Task: estimate the PBE0@PBE result for rock-salt strontium monosulfide in Fm$\bar{3}$m.
Answer: calculated band gap 4.26 eV
Measurements on it find a band gap of 4.3 eV (rock salt, indirect).

Task: estimate the HSEsol result for the (100) face of Bi$_{2}$O$_{2}$Se (bismuth oxyselenide) in I4/mmm (thickness t = 7.7 Å).
Answer: calculated band gap 2.11 eV

Q: What does optB86b-vdW give for HfMo in Cmmm?
A: The calculated band gap is 0.00 eV.

Q: What does HSE06@PBE give for the (010) face of MgCd$_{2}$SeTe$_{2}$ in Cm (thickness t = 4.5 Å)?
A: The calculated band gap is 3.03 eV.

Q: What does HSE06@PBE give for YNbO4 in P21?
A: The calculated band gap is 4.57 eV.
Experiment gives YNbO4 (monoclinic fergusonite, C2/c) a band gap of 4.55 eV (powder, UV-vis diffuse reflectance).

Task: estimate the DFT-PBE result for a (001) slab of PtCu$_{2}$Al$_{2}$ (~13 Å thick ({110} of the parent tetragonal lattice)).
Answer: calculated band gap 0.00 eV

Q: What does PBEsol+D3(BJ) give for the (111) face of Mg$_{3}$Bi in Pm$\bar{3}$m (thickness t = 15.8 Å)?
A: The calculated band gap is 0.00 eV.

Task: estimate the DFT-HSE06 result for the (010) surface of SnGeSb2Te5 in Cm (12.2 Å film).
Answer: calculated band gap 0.95 eV

Q: What does LAK give for a 2D sheet of Bi$_{3}$Sb$_{3}$Se$_{8}$S?
A: The calculated band gap is 1.09 eV.

Q: What does HSE06@PBE give for MgCd$_{2}$PAs in P3m1 (remark: doubtful: the step to a band edge, which was taken from another method's bands, may not hold here)?
A: The calculated band gap is 0.77 eV.

Task: estimate the DFT (LDA) result for a 2D sheet of Sn$_{2}$SSe$_{3}$.
Answer: calculated band gap 0.74 eV

Q: What does DFT-PBEsol give for the (11-20) surface of ferroelectric LiTaO3 in R3c (10.3 Å film)?
A: The calculated band gap is 3.42 eV.
Measurements on bulk LiTaO3 (R3c) find a band gap of 4.64 eV (optical absorption edge).

Q: What does DFT (LDA) give for a 2D sheet of GeSe$_{2}$ (germanium(IV) selenide) in P$\bar{3}$m1 (4L)?
A: The calculated band gap is 0.00 eV.
Measurements on bulk GeSe2 (amorphous) find an optical gap of 2.25 eV.

Q: What does HSE06@PBE give for the (11$\bar{2}$0) face of CdHgZn$_{2}$S$_{4}$ in P3m1 (thickness t = 5.9 Å)?
A: The calculated band gap is 3.02 eV.

Q: What does HSE06@PBE give for the (11$\bar{2}$0) face of Li$_{2}$TaNbO$_{6}$ in R$\bar{3}$ (thickness t = 7.8 Å)?
A: The calculated band gap is 4.61 eV.

Q: What does DFT-r2SCAN give for InAlO3 in Cm?
A: The calculated band gap is 2.71 eV.

Task: estimate the DFT-PBEsol result for a 2D sheet of NbSnPtSe$_{4}$S$_{2}$.
Answer: calculated band gap 0.00 eV

Q: What does HSE06@PBE give for the (110) face of Na$_{2}$S (disodium sulfide) in Fm$\bar{3}$m (thickness t = 6.8 Å)?
A: The calculated band gap is 3.05 eV.

Task: estimate the MS2 result for a 2D sheet of MgHgI$_{4}$ in P2$_{1}$/m (1 monolayer).
Answer: calculated band gap 2.24 eV

Task: estimate the HSE06@PBE result for a 2D sheet of BiSbSe$_{2}$Te in R3m (1 monolayer).
Answer: calculated band gap 1.25 eV
Measurements on bulk BiSbSe2Te (tetradymite solid solution, R-3m) find a band gap of 0.3 eV (77 K, scanning tunneling spectroscopy).

Q: What does DFT (LDA) give for Mg$_{2}$ZnCd$_{3}$O$_{6}$ in Cm?
A: The calculated band gap is 0.60 eV.

Q: What does DFT-HSE06 give for a (100) slab of HfO$_{2}$ (hafnium dioxide) (ca. 7 Å thick)?
A: The calculated band gap is 5.25 eV.

Q: What does DFT-HSE06 give for SnO$_{2}$ (tin(IV) oxide) in P6$_{3}$/mmc?
A: The calculated band gap is 3.44 eV.
Measurements on SnO2 (P42/mnm) find a band gap of 3.6 eV (300 K, optical).

Q: What does DFT (LDA) give for SrAu$_{5}$ in P6/mmm?
A: The calculated band gap is 0.00 eV.

Q: What does PBEsol0 give for Sc$_{6}$TaNbO$_{14}$ in C2?
A: The calculated band gap is 5.34 eV.

Q: What does PBE0@PBE give for the (010) face of Ga$_{2}$AlAs$_{3}$ in Imm2 (thickness t = 12.2 Å)?
A: The calculated band gap is 2.28 eV.

Task: estimate the DFT-HSE06 result for the (110) face of zinc-blende boron monophosphide in F$\bar{4}$3m (thickness t = 8.0 Å).
Answer: calculated band gap 1.39 eV
As measured, bulk BP (adamantine, F-43m) has a band gap of 2.0 eV (300 K).

Task: estimate the DFT-PBEsol result for a (010) slab of InPb (approx. thickness: 10 Å, orientation: {110} (parent cubic basis), substitution: Sn for outermost In).
Answer: calculated band gap 0.00 eV

Task: estimate the DFT (LDA) result for Sc4In2YGaN8 in Immm.
Answer: calculated band gap 0.00 eV

Task: estimate the DFT-HSE06 result for a sheet of MoSTe in R3m (1 layer).
Answer: calculated band gap 1.53 eV

Task: estimate the PBE0@PBE result for Na5Li3O4 in P-43m.
Answer: calculated band gap 4.99 eV

Q: What does HSE06@PBE give for a 2D sheet of Ga$_{8}$Se$_{5}$Te$_{3}$?
A: The calculated band gap is 2.30 eV.